First-principles data

Formula; Space group; System; Theory; Remark; Result; experiment
NbCoPb; F-43m, No. 216; -; GGA-PBEsol; doubtful; mean electronic relative permittivity 25.48; -
ordered Cd0.5Zn0.5S; P-4m2, No. 115; Zn(S)[0] defect, simulation box of 32 atoms; GGA-PBEsol; -; "calculated widest gap near the Fermi level 0.983 eV; calculated gap between filled and empty levels 0.534 eV"; -
NaCl-type lithium hydride; -; -; DFT-LDA; -; calculated band gap 2.60 eV; -
ordered In0.5Ga0.5Se; R3m, No. 160; nanosheet, layer count 2; HSE06@PBE; -; calculated band gap 1.65 eV; -
Al2NP; R-3m; (11-20) surface, 4.7 Å film; GGA-PBEsol; -; "mean distance to the nearest neighbour 2.084 Å; distance between the film's outermost nuclei 3.488 Å; shortest distance between two atoms 1.905 Å"; -
ordered Sn0.5Ge0.5(11-20) slab; R-3m, No. 166; H-passivated thin film, t = 4.3 Å; DFT-LDA; -; calculated smallest direct gap 1.711 eV; -
As2Se3; C2/m; sheet, 4 layers; PBE0@PBE; -; electron affinity 4.04 eV; -
HfTi2; P-6m2; (11-20) surface, 7.0 Å film; PET-OMAD-S (machine-learned potential); -; surface energy 1.91 J/m²; -
ordered W0.5Mo0.5N; P3m1, No. 156; V(Mo)[0] defect, 36-atom supercell, referenced to the pure elements; r2SCAN+SOC; doubtful: it includes the strain energy of another functional's geometry; formation energy 1.34 eV; -
NbSnS3Se; P3m1, No. 156; -; PBE+D3(BJ); -; "lattice constant a 7.092 Å; lattice constant c 11.62 Å"; -
ditantalum silicide; I4/mcm, No. 140; As(Si) defect, 25% As substitution; r²SCAN; -; "lattice constant a 6.155 Å; lattice constant c 5.122 Å; mean distance from the doped site to its 10 nearest neighbours 2.641 Å; change in volume per atom 0.997 %"; -
ordered W0.25Mo0.75SSe; Cm, No. 8; -; PBE+D3(BJ); -; "lattice constant a 25.51 Å; lattice constant b 3.216 Å; lattice constant c 5.560 Å"; -
ordered LiIn0.5Ga0.5O2; P-3m1, No. 164; -; revPBE+D3(BJ)+U; -; hole mass (harmonic mean over directions) 1.428 m_e; -
WS2; P63/mmc; sheet, 2 layers; DFT-LDA; -; calculated band gap 1.29 eV; WS2 (2H monolayer, P63/mmc): band gap = 2.0 eV (monolayer, 300 K, scanning tunneling spectroscopy)
hexagonal tantalum disilicide(0001) slab; -; slab thickness = 11.0 Å; r²SCAN; -; density of states within about 0.2 eV of the Fermi level 0.684 states/eV per atom; -
TiSnSe4; P-3m1, No. 164; Bi(Se) defect (next to 3 Sn), 25% Bi substitution; PBE+D3(BJ); -; "lattice constant a 3.595 Å; lattice constant c 12.84 Å; mean distance from the doped site to its 3 nearest neighbours 3.285 Å; change in volume per atom 3.636 %"; -
iron diantimonide; -; (010)-oriented film, thickness ~13 Å, Sn replacing the outermost Sb atoms; GGA-PBEsol; doubtful; net magnetic moment 0.24 μB per atom; -
Sr2HfRuO6; I4/m, No. 87; F(O) defect (6-fold site), 16.7% F substitution; BLYP; doubtful; "density of states within about 0.4 eV of the Fermi level 0.283 states/eV per atom; spin polarisation near the Fermi level -64.39 %"; -
anti-La2O3-type Mg3Sb2; -; Li(Mg) defect (7-fold site), 1 out of 18; PET-MAD-S 1.6 (machine-learned potential); -; substitution energy -0.11 eV; -
α-GeSe; Pnma; sheet, 2 layers; rev-vdW-DF2; -; ionization potential 4.76 eV; GeSe (orthorhombic layered, Pnma): ionisation energy = 5.48 eV (XPS)
tetradymite-type Sb2SeTe2; R-3m, No. 166; nanosheet, layer count 3; HSE03; -; ionization potential 4.80 eV; -
ordered Mg2Ge0.5Sn0.5O4; P3m1, No. 156; Li(Mg) defect (site 2 of 2), 1 out of 8; GGA-PBE; -; "net spin moment of the cell 0.997 μB; largest spin moment on one atom 0.177 μB"; -
Hf2TiCN2; P3m1, No. 156; V(Hf)[0] defect (next to 6 N), simulation box of 24 atoms; r²SCAN; -; density of states within about 0.4 eV of the Fermi level 0.185 states/eV per atom; -
α-zirconium(11-20) slab; P63/mmc, No. 194; slab thickness = 8.0 Å; r2SCAN+rVV10; -; work function 3.15 eV; Zr (P63/mmc): work function = 4.05 eV (thermionic)
ordered Mg0.2Zn0.8O; Cm, No. 8; V(O)[0] defect (site 3 of 5), 30-atom supercell, referenced to the pure elements; GGA-PBEsol; -; formation energy 3.81 eV; -
SiGe7; Pmm2; neutral Ge vacancy (site 5 of 5), 32-atom cell, Si-rich; rVV10; doubtful: it includes the strain energy of another functional's geometry; formation energy 2.59 eV; -
InGaPAs; R3m; -; GGA-PBE; -; volume 25.1 Å³ per atom; -
Co3Pt3Ni2; R3m, No. 160; -; GGA-PBE; -; "lattice constant a 2.667 Å; lattice constant c 50.95 Å"; -
ordered ScTa0.5Nb0.5O4; P1, No. 1; -; GGA-PBEsol; -; "density 6.355 g/cm³; mean distance to the nearest neighbour 1.988 Å; lattice constant a 4.996 Å; lattice constant b 5.070 Å; lattice constant c 5.140 Å; mean distance from Ta to its 7 nearest neighbours 2.057 Å"; -
monoclinic sodium hydroxide(010) slab; P21/m, No. 11; slab thickness = 5.1 Å; r²SCAN; -; electron affinity 1.36 eV; -
GeSSe; P3m1, No. 156; -; PBE+D3(BJ); -; volume 20.7 Å³ per atom; -
tetragonal BiOI; P4/nmm; sheet, 1 layer; PBE+D3; -; electron affinity 4.61 eV; -